{"formula": "BeB10CAs2", "sg": "Cm", "xc": "a learned potential, on a structure that the potential relaxed and DFT didn't", "MLIP-relaxed volume (no DFT relaxation) [Å3/atom]": 9.26, "MLFF formation energy E_form of the MLFF-optimised structure without DFT re-optimisation [eV/atom]": -0.098, "ML-potential decomposition energy (negative if stable, structure relaxed by the potential and not by DFT) [meV per atom]": 117}
{"formula": "CrCoB4", "sg": "Pmn21", "xc": "a learned potential, on a structure that the potential relaxed and DFT didn't", "MLIP-relaxed volume (no DFT relaxation) [Å3/atom]": 7.51, "MLFF formation energy E_form of the MLFF-optimised structure without DFT re-optimisation [eV/atom]": -0.105, "ML-potential decomposition energy (negative if stable, structure relaxed by the potential and not by DFT) [meV per atom]": 209}
{"formula": "Ni2TiS4", "sg": "P4122", "xc": "a learned potential, on a structure that the potential relaxed and DFT didn't", "MLIP-relaxed volume (no DFT relaxation) [Å3/atom]": 16.16, "MLFF formation energy E_form of the MLFF-optimised structure without DFT re-optimisation [eV/atom]": -0.825, "ML-potential decomposition energy (negative if stable, structure relaxed by the potential and not by DFT) [meV per atom]": 48}
{"formula": "scandium sesquiselenide", "sg": "Immm", "xc": "a learned potential, on a structure that the potential relaxed and DFT didn't", "MLIP-relaxed volume (no DFT relaxation) [Å3/atom]": 23.80, "MLFF formation energy E_form of the MLFF-optimised structure without DFT re-optimisation [eV/atom]": -1.919, "ML-potential decomposition energy (negative if stable, structure relaxed by the potential and not by DFT) [meV per atom]": 33}
{"formula": "silver(I) disulfate", "sg": "P1", "xc": "a learned potential, on a structure that the potential relaxed and DFT didn't", "MLIP-relaxed volume (no DFT relaxation) [Å3/atom]": 13.45, "MLFF formation energy E_form of the MLFF-optimised structure without DFT re-optimisation [eV/atom]": -1.156, "ML-potential decomposition energy (negative if stable, structure relaxed by the potential and not by DFT) [meV per atom]": 20}
{"formula": "copper monoxide", "sg": "R-3c", "xc": "a learned potential, on a structure that the potential relaxed and DFT didn't", "MLIP-relaxed volume (no DFT relaxation) [Å3/atom]": 12.76, "MLFF formation energy E_form of the MLFF-optimised structure without DFT re-optimisation [eV/atom]": -0.690, "ML-potential decomposition energy (negative if stable, structure relaxed by the potential and not by DFT) [meV per atom]": 73, "lab value": "CuO (C2/c): volume 10.13 Å³/atom (diffraction), formation enthalpy -155 kJ/mol (298 K, rounded value given as exercise data)"}
{"formula": "AlB3C5", "sg": "R3m", "xc": "a learned potential, on a structure that the potential relaxed and DFT didn't", "MLIP-relaxed volume (no DFT relaxation) [Å3/atom]": 10.22, "MLFF formation energy E_form of the MLFF-optimised structure without DFT re-optimisation [eV/atom]": 0.003, "ML-potential decomposition energy (negative if stable, structure relaxed by the potential and not by DFT) [meV per atom]": 119}
{"formula": "K2Na2AlW3O12", "sg": "Fmmm", "xc": "a learned potential, on a structure that the potential relaxed and DFT didn't", "MLIP-relaxed volume (no DFT relaxation) [Å3/atom]": 11.41, "MLFF formation energy E_form of the MLFF-optimised structure without DFT re-optimisation [eV/atom]": -2.381, "ML-potential decomposition energy (negative if stable, structure relaxed by the potential and not by DFT) [meV per atom]": 81}